Computed values

## B20 nickel monosilicide, under uniaxial strain of +2.4% in the [111] direction, other dimensions fixed
DFT-r2SCAN results
remark: without LO-TO splitting
highest zone-center phonon frequency: 374 cm-1
experiment: NiSi (Pnma): highest zone-centre phonon 398 cm⁻¹ (film, Raman scattering at room temperature)

## indium antimonide (InSb) (Cmcm, no. 63), +2.4% isotropic strain within the (010) plane
SevenNet-0 (machine-learned potential) results
remark: doubtful; without LO-TO splitting
highest zone-center phonon frequency: 129 cm-1
experiment: unstrained InSb (zinc blende, F-43m): highest zone-centre phonon 180 cm⁻¹ (Raman spectroscopy)

## Sr₂Ag₂AsPO₈ (Amm2, no. 38), +2% [010] uniaxial strain
DFT-PBEsol results
remark: without LO-TO splitting
highest zone-center phonon frequency: 977 cm-1

## Al7N4Sb3 (R3m)
DFT-r2SCAN results
remark: without LO-TO splitting
highest zone-center phonon frequency: 799 cm-1

## Ge₅C (P6̄m2, no. 187)
DFT-PBEsol results
remark: without LO-TO splitting
highest zone-center phonon frequency: 613 cm-1

## ZnInAsSe (R3m, no. 160)
PBEsol+D3 results
remark: without LO-TO splitting
highest zone-center phonon frequency: 247 cm-1

## titanium ditelluride (TiTe₂) (P6₃mc, no. 186)
DFT (LDA) results
remark: without LO-TO splitting
highest zone-center phonon frequency: 287 cm-1

## rocksalt scandium nitride (Fm3̄m, no. 225), +3% [111] uniaxial strain
PET-MAD-S 1.6 (machine-learned potential) results
remark: without LO-TO splitting
highest zone-center phonon frequency: 343 cm-1
experiment: ScN (Fm-3m): highest zone-centre phonon 340.7 cm⁻¹ (film, spectroscopic ellipsometry)

## K₂HgSiSe₄ (I4̄2m, no. 121)
DFT-r2SCAN results
remark: without LO-TO splitting
highest zone-center phonon frequency: 397 cm-1

## VRh (P2/m, no. 10), +2% isotropic strain within the (001) plane
DFT-PBEsol results
remark: without LO-TO splitting
highest zone-center phonon frequency: 294 cm-1

## V₂Os (P3̄m1, no. 164), fixed Nb₂Os cell
DFT-r2SCAN results
remark: without LO-TO splitting
highest zone-center phonon frequency: 216 cm-1

## cesium calcium iodide (CsCaI₃) (Cmcm, no. 63)
DFT-HSE06 results
remark: without LO-TO splitting
highest zone-center phonon frequency: 182 cm-1